Simulation summary

| Crystal | Space group | System | Functional | Remark | Result | observed |
|---|---|---|---|---|---|---|
| ZrNb2Ga9 | C2/m | - | WC | - | DOS within ~0.4 eV of EF 0.228 states/eV per atom | - |
| GeSi7 | R3m | point defect B_Si (site 6 of 7), on 1 of 28 sublattice sites | PBE | - | lattice parameter a 3.847 Å; c-axis lattice parameter 37.83 Å; average distance from the dopant site to its 4 nearest neighbors 2.105 Å; ΔV_atom/V_atom -2.836 % | - |
| RhCoPtAl3 | P4mm | point defect V_Al× (next to 4 Pt and 4 Rh), 24-atom supercell, referenced to the pure elements | PET-OMat-S (machine-learned potential) | - | E_f 1.6 eV | - |
| MoSiC2(11-20) slab | P63mc | film thickness 7.7 Å | PBEsol | doubtful: it includes the strain energy of another functional's geometry | γ_surf 2.2 J m-2 | - |
| K3NaTe2O6 | P-3 | - | LDA | - | conduction-band effective mass 1.17 m_0 | - |
| LiTi2O4 | I41/amd | - | GFN1-xTB (tight binding) | - | DOS within ~0.4 eV of EF 0.582 states/eV per atom | - |
| 1T-TiS2 | P-3m1 | point defect V_S×, supercell size: 27 atoms, chemical potential limit: Ti-rich | r²SCAN+D3(BJ) | - | E_f 0.1 eV | - |
| CoNiAl | P3m1 | - | MACE-MPA-0 (machine-learned potential) | - | atomic volume 12 A^3/atom | - |
| alpha-PbO2-type SnO2(001) slab | Pbcn | film thickness 10.5 Å | HSE06@PBE | - | calculated Eg^dir 2.094 eV | SnO2 (Pbcn): band gap = 3.74 eV (film, optical transmission) |
| Sb4Se3S3 | Pmn21 | 2D sheet, 2-layer slab | PBE+D3(BJ) | - | cleavage energy 0.5 J m-2 | - |
| GeO2 | P43212 | (100) surface, 5.0 Å film | HSE06 | - | conduction band minimum below the vacuum level 4.4 eV | - |
| diamond cubic Si | Fd-3m | (001) surface, 8.2 Å film, hydrogen-capped | HSE06@PBE | - | conduction band minimum below the vacuum level 3.4 eV | - |
| corundum-type In2O3 | R-3c | - | PBE | - | formation energy -1.6 eV per atom | formation enthalpy = -1.9193 eV/atom (α, 298 K) |
| Ge3Si3N8 | R3 | - | PBE | - | calculated maximum bandgap in the neighbourhood of the Fermi energy 2.945 eV; calculated energy gap between occupied and unoccupied states 2.945 eV | - |
| Fe2SeTe | P-6m2 | - | PBEsol | - | elastic stiffness c12 56.96 GPa; elastic stiffness c13 56.61 GPa; elastic stiffness c33 187.0 GPa; elastic stiffness c44 36.91 GPa | - |
| Na3TaS4 | P-43m | point defect V_S×, supercell size: 32 atoms | HSE06 | - | calculated energy gap between occupied and unoccupied states 2.307 eV | - |
| khatyrkite (Al2Cu) | - | (101) surface, film thickness 11.3 Å | PBE | - | electron work function 4.4 eV | - |
| PdNiGaAs | Pmn21 | (010) surface, 5.6 Å film | r2SCAN | doubtful | DOS within ~0.2 eV of EF 0.422 states/eV per atom | - |
| LiGaMo2O8 | P-1 | point defect V_O× (site 6 of 8), 24-atom supercell, referenced to the pure elements | optB86b-vdW | doubtful: it includes the strain energy of another functional's geometry | E_f 4.8 eV | - |
| GeSiO4(001) slab | P-421m | film thickness 16.7 Å | PBEsol | - | IP 6.4 eV | - |
| Cd2MgZnS3Te | Pm | - | PET-MAD-S 1.6 (machine-learned potential) | - | Voigt–Reuss–Hill shear modulus 17.65 GPa; modulus of elasticity (Hill average) 47.85 GPa; highest Γ-point phonon frequency of the simulation cell 325.6 cm-1; Cd2Zn2S3Te–Cd2Mg2S3Te mixing energy (Pm endmembers as reference) -20.66 meV per atom; Poisson's ratio from the Hill-averaged bulk and shear moduli 0.356; speed of sound (longitudinal, polycrystalline) 4.233 km/s | - |
| fcc Al | - | - | PBE | - | DOS within ~0.4 eV of EF 0.402 states/eV per atom | - |
| BaAl4 | - | film, in (100) orientation,, approximately 9 Å thick, with In on the outermost Al sites | PBE | - | electron work function 3.7 eV | - |
| Ti3Ir3GeSi2 | P3 | neutral Ir-on-Si antisite (next to 6 Ir and 3 Ti), 27-atom cell | r2SCAN | - | DOS within ~0.4 eV of EF 0.523 states/eV per atom | - |
| AlSn7Te8 | I4/mmm | well-separated dopants | LDA | doubtful | total spin magnetic moment of the cell 0.192 μ_B; maximum atom-resolved spin moment 0.064 μ_B; pair interaction energy (negative = attractive) 0.380 eV | - |
| LiLa5Si4 | Amm2 | - | MACE-MPA-0 (machine-learned potential) | - | Voigt–Reuss–Hill shear modulus 25.81 GPa; modulus of elasticity (Hill average) 66.44 GPa; highest Γ-point phonon frequency of the simulation cell 328.5 cm-1 | - |
| ScInZr2N4 | R3m | point defect Al_In, on 1 of 4 sublattice sites | r2SCAN | - | lattice parameter a 3.232 Å; c-axis lattice parameter 31.45 Å; average distance from the dopant site to its 6 nearest neighbors 2.178 Å; ΔV_atom/V_atom -2.072 % | - |
| β-PbO | Pbcm | - | rVV10 | - | lattice parameter a 5.916 Å; unit-cell parameter b 5.566 Å; c-axis lattice parameter 4.851 Å | a = 5.891, b = 5.489, c = 4.775 Å (diffraction, on the paper's own axes) |
| RuCoSi2(001) slab | P21 | film thickness 9.1 Å | PBEsol | - | γ_surf 2.1 J m-2 | - |
| LaSc4InN6 | C2/m | - | r2SCAN | - | lattice parameter a 5.682 Å; unit-cell parameter b 10.15 Å; c-axis lattice parameter 5.664 Å; D_calc 5.548 g/cm³; nearest-neighbor distance averaged over all atoms 2.213 Å; average nearest-neighbor distance around In (CN = 2) 2.198 Å | - |
| WMoSTeSe2 | Pm | - | HSE06 | doubtful: it includes the strain energy of another functional's geometry | WMoSSe3–WMoSTe3 mixing energy (Pmn21 endmembers as reference) -1.115 meV per atom | - |
| InGaS2 | R3m | 2D sheet, 2-layer slab | PBE+D2 | doubtful | conduction band minimum below the vacuum level 4.3 eV | - |